1. trigonal B2NP [P3m1]: PBE frequency of the lowest Γ-point optical mode (negative values denote imaginary frequencies) 274.7 cm-1
2. tetragonal TiWO4(100) surface [I-4m2], 5.8 Å film: r²SCAN (remark: doubtful: it includes the strain energy of another functional's geometry) surface formation energy 1.44 J/m²
3. monoclinic W4S3O5 [Cm], sheet, 2 layers: HSEsol (remark: doubtful) ionization potential 5.20 eV
4. trigonal GaBP2 [P3m1], neutral B vacancy, 36-atom cell, from the pure elements: PET-OMat-S (machine-learned potential) E_form 0.67 eV
5. monoclinic AlIn2Cu3O6 [C2/m], neutral O vacancy (next to 1 Al and 1 Cu), 36-atom cell: PBE (remark: doubtful: the result may have an error that comes from the set-up or the analysis) average outward displacement of the defect's nearest neighbors -0.015 Å
6. Si2N2O [Cmc21], neutral N vacancy, 30-atom cell: BLYP+D3(BJ) total spin magnetic moment of the cell 1 Bohr magnetons, largest atomic spin magnetic moment 0.341 Bohr magnetons
7. tetragonal GaIn2Sb3(100) surface [I-4m2], 4.6 Å film: PBE ionization potential 4.76 eV
8. hexagonal MoSSe [P6_3mc], sheet, 3 layers: PET-MAD-S 1.6+D3(BJ) (machine-learned potential) cleaving energy 0.48 J/m²
9. tetragonal GeSi5N8 [I-4], neutral N vacancy (next to 1 Ge and 2 Si), 28-atom cell: PBEsol total spin magnetic moment of the cell 0.999 Bohr magnetons, largest atomic spin magnetic moment 0.157 Bohr magnetons
10. FeB-type TiSi(100) surface, 9.8 Å film: PET-OMAD-S (machine-learned potential) surface formation energy 2.49 J/m²
11. rock-salt SnSb [Fm-3m]: PBEsol atomic volume 28.3 Å³ per atom [lab value: volume = 28.79 Å³/atom (diffraction)]
12. monoclinic In2BAlSb4 [Pm]: PBE density of states within about 0.4 eV of the Fermi energy 0.136 states/eV per atom
13. Ga3AlN4 [P3m1]: PBEsol formation energy per atom -0.85 eV per atom
14. B2 KCl: r²SCAN a 3.769 Å
15. orthorhombic SiSe2 [Ibam], neutral Se interstitial, under +1.5% of biaxial strain in the (100) plane, 36-atom cell, Se-rich: rev-vdW-DF2 E_form 0.66 eV
16. tetragonal AlIn4P2As3 [I-4m2]: PET-MAD-S 1.6 (machine-learned potential) bulk elastic modulus 62 GPa
17. tetragonal MoSiAs [P4/nmm], Si-site Ge, 1 in 8: PBE density of states within about 0.4 eV of the Fermi energy 0.538 states/eV per atom
18. monoclinic TiZrSiGe(010) surface [P2_1/m], 7.4 Å film: PBEsol work function 3.77 eV
19. K2TaNbO6 [P4mm], neutral O vacancy (next to 1 Ta), 30-atom cell, from the pure elements: MACE-MPA-0 (machine-learned potential) E_form 4.95 eV
20. trigonal Mo2Nb [P-3m1], neutral Mo antisite on the Nb site, 27-atom cell, Mo-rich: SevenNet-0 (machine-learned potential) E_form -0.07 eV
21. triclinic SiGe3As4O2 [P1]: mBJ calculated E_gap 1.06 eV
22. monoclinic SnHfS4 [C2/m], sheet, 1 layer: rSCAN CBM depth below vacuum 6.30 eV
23. C14 Al2Hf(10-10) surface [P6_3/mmc], 9.0 Å film: PBEsol average nearest-neighbor distance ⟨dNN⟩ 2.709 Å, height difference between the highest and lowest nuclei in the film 8.015 Å, minimum atomic pair distance r_min 2.459 Å
24. CoNi [R-3m], (10-10) surface, 3.5 Å film: optB88-vdW work function 4.46 eV